Compound; Space group; System; observed; Theory; Result
ordered Hf0.5Ti0.5O2; I41/amd, tetragonal; -; -; HSE06 hybrid DFT; computed min. direct gap 5.244 eV
Au3K3H4F2; Cm, monoclinic; -; -; TASK; computed min. direct gap 4.661 eV
InY2AlN4; I-4; -; -; HSE06 hybrid DFT; computed min. direct gap 3.039 eV
M'-yttrium orthotantalate; P2/c, monoclinic; +1% (100) biaxial strain; unstrained YTaO4 (C2/c): band gap = 5.0 eV (transmittance); GLLB-SC; computed min. direct gap 7.070 eV
ScTeBr; C2/m; -; -; r2SCAN meta-GGA; computed min. direct gap 2.001 eV
CsRbLi2I4; Imm2; +1% biaxial strain in the (100) plane; -; DFT (PBEsol); computed min. direct gap 3.670 eV
InSc2N3; C2/c, monoclinic; -; -; HSE06 hybrid DFT; computed min. direct gap 2.605 eV
CuKH2; C2/m, monoclinic; +3% [001] uniaxial strain; -; HSE06 hybrid DFT; computed min. direct gap 2.557 eV
ordered ZnS0.5Se0.5; P-4m2, tetragonal; -; -; DFT-LDA; computed min. direct gap 1.613 eV
BaClBr; P4/nmm, tetragonal; constrained to the SrClBr lattice; -; TASK; computed min. direct gap 6.811 eV
chalcopyrite magnesium germanium diarsenide; -; -; -; HSE06 hybrid DFT; computed min. direct gap 1.540 eV
Ga3PAsSb; Cm; -; -; HSE06 hybrid DFT; computed min. direct gap 1.190 eV
La4O4TeS; Cmmm, orthorhombic; -; -; B3PW91; computed min. direct gap 3.808 eV
Zn2PN3; Cmc21, orthorhombic; -1% [100] uniaxial strain; -; HSE06 hybrid DFT; computed min. direct gap 4.955 eV
zincblende beryllium monosulfide; F-43m, cubic; -; -; M06-SX; computed min. direct gap 7.154 eV
Be2SnGeP4; I-4; -1% biaxial strain in the (001) plane; -; HSE06 hybrid DFT; "computed min. direct gap 1.842 eV; strain energy Es 1.944 meV/atom; half-trace of the in-plane stress tensor (compression negative) -1.702 GPa"